Simulation summary

HfTi₂S₆ (space group R3̄)
functional: PET-OMat-S+D3(BJ) (machine-learned potential)
remark: without LO-TO splitting
highest-frequency Γ mode without LO–TO splitting: 364 cm-1

strontium indium oxide (space group P2₁)
functional: DSH
computed lowest direct bandgap: 4.175 eV
experiment: SrIn2O4 (tunnel structure, Pnma): band gap = 3.6 eV

Ge2Si (space group I-4m2)
functional: PBEsol on HSE06 bands + spin-orbit coupling
μe,∥c (300 K): 286.8 cm² V⁻¹ s⁻¹
one-third of the trace of the hole mobility tensor at 300 K: 1868 cm² V⁻¹ s⁻¹
μh in the basal plane at 300 K: 1866 cm² V⁻¹ s⁻¹
hole mobility μh along [001] at 300 K: 1872 cm² V⁻¹ s⁻¹

La3Zn2Ge (space group P4/mmm)
functional: GGA-PBEsol
V/N: 25.1 Å³/atom

Ni₂TaPO₇ (space group Cm)
functional: HSE
remark: not the ground state; without LO-TO splitting
highest-frequency Γ mode without LO–TO splitting: 1118 cm-1

TaMo6 (space group R-3m), -2% biaxial strain in the (0001) plane
functional: MACE-MPA-0 (machine-learned potential)
lowest Γ-point phonon frequency excluding acoustic modes (imaginary reported as negative): 149.8 cm-1

K₄HClBr₂ (space group P2/m)
functional: SOGGA
computed energy gap: 3.75 eV

BaSr3Mg2As4 (space group Cm), -0.75% uniaxial strain along [001]
functional: GGA-PBEsol
V/N: 28.9 Å³/atom

Sr2Al3Ge (space group R-3m)
functional: OFR2
remark: doubtful: it includes the strain energy of another functional's geometry
formation energy from the elements: -0.36 eV/atom

MgCd₂CuO₄ (space group R3m)
functional: GGA-PBEsol
formation energy from the elements: -1.20 eV/atom

CoPt₃O₆ (space group Cmmm), P = 4 GPa
functional: GGA-PBEsol
remark: not the ground state
magnetic moment: 0.30 μ_B/atom

NbRhAl₂ (space group P4/mmm)
functional: MACE-MPA-0 (machine-learned potential)
incompressibility: 177 GPa

Sr₄MgAg (space group P4/mmm), constrained to the Ca₄MgAg lattice
functional: r²SCAN
mean NN distance: 3.310 Å
average Sr-site bond length (first coordination sphere): 3.609 Å

MgCd₃S₂Se₂ (space group R3m), (0001) in-plane biaxial strain of -2%
functional: HSE
lowest Γ-point phonon frequency excluding acoustic modes (imaginary reported as negative): 54.43 cm-1

RhIn₂ (space group P4/mmm)
functional: GGA-PBEsol
formation energy from the elements: -0.32 eV/atom

Sn3Ge4C (space group P3m1), +1% uniaxial strain along [0001]
functional: HSE
V/N: 24.1 Å³/atom

strontium dioxide (space group Immm), P = 5 GPa
functional: GGA-PBEsol
V/N: 14.2 Å³/atom
experiment: SrO2 (I4/mmm) at ambient pressure: volume = 13.76 Å³/atom (diffraction)

Ge₃C (space group P3m1)
functional: DFT-LDA
lowest Γ-point phonon frequency excluding acoustic modes (imaginary reported as negative): 63.35 cm-1

Zr₂RuIn (space group P4/mmm), P = 8 GPa
functional: r²SCAN
unit cell dimension a: 3.126 Å
unit cell dimension c: 7.700 Å
crystallographic density Dx: 8.793 g/cc
mean NN distance: 2.850 Å
minimum first-shell distance around Ru: 2.761 Å
d_max from Ru to its first coordination shell: 2.761 Å

SrPt3Ag2 (space group P6/mmm)
functional: OFR2
formation energy from the elements: -0.43 eV/atom

corundum-type divanadium trioxide
functional: GGA-PBEsol
remark: doubtful; without LO-TO splitting
highest-frequency Γ mode without LO–TO splitting: 633 cm-1

Ag₂ZnSiS₂Se₂ (space group C2)
functional: GGA-PBEsol
V/N: 21.7 Å³/atom

Mg₂PtPd (space group P4/mmm)
functional: r²SCAN
unit cell dimension a: 3.008 Å
unit cell dimension c: 6.854 Å
crystallographic density Dx: 9.373 g/cc
mean NN distance: 2.728 Å

Ba₃Ca (space group Pmm2)
functional: r²SCAN
formation energy from the elements: 0.04 eV/atom